Calculated properties

1. LaY5Bi6 (C2/m), -1.6% uniaxial strain along [100]: PBEsol volume 31.0 Å³ per atom
2. In4Al2N5Sb (P3m1, trigonal): vdW-DF3-opt2 volume 16.3 Å³ per atom
3. scandium(III) oxide (C2/m, monoclinic): PBEsol volume 11.9 Å³ per atom [measured: Sc2O3 (Ia-3): volume = 11.80 Å³/atom (diffraction)]
4. Ni3In2Te2 (C2/m, monoclinic): PBEsol volume 18.9 Å³ per atom